Computed values

With WC, we obtain for Al<sub>2</sub>LaLuO<sub>6</sub> in Imm2, No. 44 a calculated E<sub>gap</sub> of 4.38 eV. Experimentally, unstrained As2Cu2Sr (I4/mmm) has a band gap of 0 eV (a metal, no gap). Calculations on As<sub>2</sub>Cu<sub>2</sub>Sr in P-3m1, No. 164 (biaxially strained by +2.4% in the (0001) plane) with optB88-vdW yield a calculated E<sub>gap</sub> of 0.00 eV. Calculations on PdPtTe<sub>4</sub> in P2<sub>1</sub>/c, No. 14 (under uniaxial strain of -2.4% in the [001] direction) with mBJ yield a calculated E<sub>gap</sub> of 0.00 eV. With DFT (PBE), we obtain for PdSi<sub>2</sub>Ti in P2<sub>1</sub>/m, No. 11 (P = 9 GPa) a calculated E<sub>gap</sub> of 0.00 eV. With HSE06@PBE, we obtain for Al<sub>3</sub>GaIn<sub>2</sub>N<sub>6</sub> in Cm, No. 8 (biaxially strained by -1.5% in the (001) plane) a calculated E<sub>gap</sub> of 2.57 eV. Measurements on BaO3Ti (P4mm) find a band gap of 3.1 eV (single crystal). With RPBE+U, we obtain for tetragonal BaO<sub>3</sub>Ti in P4mm, No. 99 a calculated E<sub>gap</sub> of 2.30 eV. Calculations on PbTiO3 in P4mm with HSE06 hybrid DFT yield a calculated E<sub>gap</sub> of 2.75 eV. In the lab, unstrained Lu2O3 (Ia-3) shows a band gap of 5.5 eV. Calculations on Lu<sub>2</sub>O<sub>3</sub> in P-3m1, No. 164 (lattice fixed to that of La<sub>2</sub>O<sub>3</sub>) with r²SCANh yield a calculated E<sub>gap</sub> of 4.10 eV. With HSE06@PBE, we obtain for SnSiC2 in P3m1 (P3m1 order with 12% unlike pairs) a calculated E<sub>gap</sub> of 1.80 eV. With GW (G0W0@PBEsol), we obtain for AlB2N3 in P63mc (+1% biaxial strain in the (0001) plane, other dimensions held) a calculated E<sub>gap</sub> of 5.40 eV. With r2SCAN meta-GGA, we obtain for a freestanding sheet of Sb<sub>2</sub>Se<sub>3</sub> a calculated E<sub>gap</sub> of 0.97 eV. Experiment gives BiClO (P4/nmm) at ambient pressure a band gap of 3.23 eV (powder, diffuse reflectance). Calculations on tetragonal BiClO in P4/nmm, No. 129 (P = 2 GPa) with HSE06@PBE yield a calculated E<sub>gap</sub> of 3.67 eV. Calculations on Al<sub>2</sub>As<sub>2</sub>GaP in P3m1, No. 156 (under uniaxial strain of -1.5% in the [0001] direction) with HSE06@PBE yield a calculated E<sub>gap</sub> of 2.03 eV. With HSE06@PBE, we obtain for CaCl<sub>6</sub>Mg<sub>2</sub> in C2/m, No. 12 a calculated E<sub>gap</sub> of 6.64 eV. With HSE06 hybrid DFT, we obtain for Pt<sub>2</sub>S<sub>6</sub>Sn in P-3m1, No. 164 a calculated E<sub>gap</sub> of 0.84 eV. Calculations on Li<sub>9</sub>NP<sub>2</sub> in R-3m, No. 166 (biaxially strained by +3% in the (10-10) plane) with GLLB-SC yield a calculated E<sub>gap</sub> of 2.62 eV. With HSE06@PBE, we obtain for AlBN<sub>2</sub> in Cm, No. 8 (biaxially strained by +1% in the (001) plane) a calculated E<sub>gap</sub> of 3.74 eV. With PBE+D3(BJ), we obtain for InS<sub>3</sub>Sb in R3m, No. 160 a calculated E<sub>gap</sub> of 0.75 eV. Calculations on PbSe<sub>2</sub>Zn in P3m1, No. 156 with PBE0@PBE yield a calculated E<sub>gap</sub> of 1.89 eV. Experiment gives AlN (P63mc) a band gap of 6.1 eV. With HSE06@PBE, we obtain for AlN in Pa-3, No. 205 a calculated E<sub>gap</sub> of 3.66 eV. Calculations on AlN<sub>3</sub>Sc<sub>2</sub> in Immm, No. 71 (applied [001]–[100] shear of +4.5%) with DFT (PBEsol) yield a calculated E<sub>gap</sub> of 0.37 eV. With GW (G0W0@PBE), we obtain for KMgN<sub>2</sub>Sc in P-4m2, No. 115 (uniaxially strained by +2.4% along [001], zero transverse strain) a calculated E<sub>gap</sub> of 2.51 eV. With HSE06@PBE, we obtain for Cl<sub>4</sub>Nb in C2/m, No. 12 (P = 0.5 GPa) a calculated E<sub>gap</sub> of 1.86 eV. In the lab, unstrained MgO (Fm-3m) shows a band gap of 7.7 eV (approximate). Calculations on MgO in P42/mnm (on the lattice of ZnO) with r²SCAN+D3(BJ)-ATM yield a calculated E<sub>gap</sub> of 4.20 eV. Calculations on Zn2SnGeO6 in R3 (+3% biaxial strain in the (0001) plane, other dimensions held) with DFT (PBE) yield a calculated E<sub>gap</sub> of 0.77 eV. As measured, unstrained As3RbZn4 (P4/mmm) has a band gap of 0.58 eV (polycrystal, Arrhenius fit of intrinsic resistivity above 595 K). With PBE0, we obtain for As<sub>3</sub>RbZn<sub>4</sub> in P4/mmm, No. 123 (biaxially strained by +0.75% in the (001) plane) a calculated E<sub>gap</sub> of 1.13 eV. In the lab, unstrained CdI2 (phase not stated) shows a band gap of 3.5 eV. With r²SCAN+rVV10, we obtain for 6H-CdI<sub>2</sub> in P-3m1, No. 164 (biaxially strained by +3% in the (0001) plane) a calculated E<sub>gap</sub> of 2.49 eV. When HfS2 (P-3m1) is measured, the band gap is 1.96 eV (indirect). With GW (G0W0@LDA), we obtain for CdI2-type HfS<sub>2</sub> a calculated E<sub>gap</sub> of 1.81 eV. Experiment gives unstrained RuTi (B2, Pm-3m) a band gap of 0 eV (a metal, no gap). With DFT (PBEsol), we obtain for RuTi in Pm-3m, No. 221 (lattice fixed to that of RuAl) a calculated E<sub>gap</sub> of 0.00 eV. Calculations on C<sub>3</sub>Hf<sub>2</sub>Ta in I4/mmm, No. 139 with DFT (PBE) yield a calculated E<sub>gap</sub> of 0.00 eV. Measurements on InTe (I4/mcm) find a band gap of 0.22 eV (polycrystal, optical absorption). Calculations on tetragonal InTe in I4/mcm with vdW-DF-C09 yield a calculated E<sub>gap</sub> of 0.00 eV. With r2SCAN meta-GGA, we obtain for GeSi2 in C2/m a calculated E<sub>gap</sub> of 0.66 eV.